First-principles data

compound, symmetry, system, method, remark, result, experiment
TaReS2Se2, "R3m, rhombohedral", -, PBE+D3(BJ), -, density of states within about 0.2 eV of the Fermi level 0.597 states/eV per atom, -
Cd2HgTe3, "I-4m2, tetragonal", -2.4% (001) biaxial strain, Stillinger-Weber (force field), -, "energy relative to the unstrained cell 7.363 meV/atom; mean in-plane stress, positive in tension -1.478 GPa", -
Pd3Ni3GeSi2, "Pm, monoclinic", uniaxial [100] strain of +1.5%, GGA-PBEsol, -, lattice constant a 6.303 Å; lattice constant b 3.347 Å; lattice constant c 6.266 Å; density 9.021 g/cm³; mean distance to the nearest neighbour 2.348 Å; shortest distance from Ni to its first shell of neighbours 2.278 Å, -
GaAlPSb, "Pmm2, orthorhombic", -, DFT-LDA, -, energy of formation -0.26 eV/atom, -
CrSe2, "P-3m1, trigonal", -, rVV10, -, volume 20.9 Å³/atom, -
GeO2, "P43212, tetragonal", -, GGA-PBEsol, without LO-TO splitting, top optical phonon 908 cm-1, "GeO2 (rutile-type, P42/mnm): highest zone-centre phonon = 873 cm⁻¹ (300 K, micro-Raman spectroscopy)"
PtSeTe, "P3m1, trigonal", -, vdW-DF2, doubtful: it relaxed to a cell whose proportions differ from the given one's by over 8%, calculated band gap 0.00 eV, -
CuAl5, "P-3m1, trigonal", uniaxial [0001] strain of -4.5%, GGA-PBEsol, -, lattice constant a 2.875 Å; lattice constant c 25.65 Å; density 3.590 g/cm³; mean distance to the nearest neighbour 2.664 Å; shortest distance from Al to its first shell of neighbours 2.537 Å; longest distance from Al to its first shell of neighbours 2.875 Å, -
AgCrTe2, "R3m, rhombohedral", -, HSE, -, net moment 0.75 μB/atom, -
Bi2TeSe, "P3m1, trigonal", uniaxial [11-20] strain of +1.5%, PET-OMAD-S+D3(BJ) (machine-learned potential), -, volume 29.5 Å³/atom, -
MoSSe, "P-6m2, hexagonal", under an applied pressure of 1 GPa, MS2, -, calculated smallest direct gap 0.908 eV, -
alpha-SnO, -, -0.8% (001) biaxial strain, PBE+D2, -, density of states within about 0.2 eV of the Fermi level 0.048 states/eV per atom, -
HfTiSSe3, -, sheet, r²SCAN, -, ionization energy 5.68 eV, -
WTiO4, "Imm2, orthorhombic", +3.6% (001) biaxial strain, GGA-PBEsol, -, longest distance from W to its first shell of neighbours 2.071 Å; strain normal to the (001) plane -7.251 %, -
SrTi3O6, "P4/mmm, tetragonal", -, MACE-MPA-0 (machine-learned potential), -, elastic constant C44 0.54 GPa; Poisson's ratio (Hill average) 0.429, -
SnSi2Ge3, "Imm2, orthorhombic", +1.2% (001) biaxial strain, MACE-MPA-0 (machine-learned potential), without LO-TO splitting, top optical phonon 288 cm-1, -